AlIn5N4Sb2 (space group #156) / r2SCAN / ρ_calc 6.247 g/cm^3 / mean NN distance 2.204 angstrom / lattice parameter along the a axis 3.353 angstrom / lattice parameter c 24.60 angstrom / avg. NN distance at the Sb site (4 neighbors) 3.232 angstrom
CeNi (space group Cmcm), -0.5% uniaxial strain along [010] / r2SCAN / lattice parameter along the a axis 3.533 angstrom / lattice constant b 10.84 angstrom / lattice parameter c 4.184 angstrom / ρ_calc 8.242 g/cm^3 / mean NN distance 2.761 angstrom / shortest bond length from Ce to its first coordination sphere 2.800 angstrom; vs observed: CeNi (Cmcm): a = 3.77, b = 10.46, c = 4.37 Å (295 K, on the paper's own axes)
AlScBa3O6 (space group #65) / HSE12s (remark: doubtful: it includes the strain energy of another functional's geometry) / E − E(Cmcm ordering) 2.891 meV atom⁻¹
ScGe3O6H3 (space group #160) / r2SCAN / lattice parameter along the a axis 11.32 angstrom / lattice parameter c 4.952 angstrom / ρ_calc 3.280 g/cm^3 / mean NN distance 1.405 angstrom
InPd4Ni (space group #65), at 6 GPa / HSE06 / theoretical electronic band gap 0.00 eV
Pt7Co (space group #225) / MEAM (force field) / bulk modulus B 269 GPa
Ni7Ag (space group Fmm2) / EAM (force field) / V/N 11.9 Å^3/atom
CrBaF6 (space group #166), spins alternating (0001) planes / r2SCAN / largest local spin magnetic moment μ_spin 1.995 Bohr magnetons / total energy with respect to the ferromagnetically initialized calculation 39.29 meV per Cr atom
Y5N (space group #166) / optPBE-vdW / V/N 26.6 Å^3/atom
CdCu2SiSe4 (space group #121) / SevenNet-0 (machine-learned potential) / lowest Γ-point phonon frequency excluding acoustic modes (imaginary reported as negative) 41.87 1/cm
In2Rh4HfSi (space group #123), -2% biaxial strain in the (001) plane / HSEsol (remark: doubtful) / ΔE vs. the undeformed cell 12.19 meV atom⁻¹
TiNAt (space group #59), on the lattice of HfNAt / PET-MAD-S 1.6+D3(BJ) (machine-learned potential) / G_Hill 18.88 GPa / E_Hill 38.97 GPa / polycrystalline Poisson's ratio ν (Hill average) 0.032
AlCa2SbO6 (space group #225) / LDA / CBM effective mass 0.34 mₑ
ordered Al0.5Ga0.5Te (space group #129), -1.5% biaxial strain in the (001) plane / AM05 (remark: doubtful: the k-mesh, or the interpolation on it, may be too coarse) / D(E) averaged from about 0.2 eV below to about 0.2 eV above E_F 0.435 states/eV per atom
PbNi5As (space group #123), on the lattice of Ni5GeAs / r2SCAN / mean NN distance 2.339 angstrom / avg. NN distance at the Pb site (12 neighbors) 2.579 angstrom
Cs2UO4 (space group I4/mmm), +2.25% biaxial strain in the (001) plane / PBEsol / lowest Γ-point phonon frequency excluding acoustic modes (imaginary reported as negative) 62.43 1/cm / average high-frequency dielectric constant 4.097 / directionally averaged long-wavelength refractive index 2.024 / signed birefringence (n_ε − n_ω) -0.251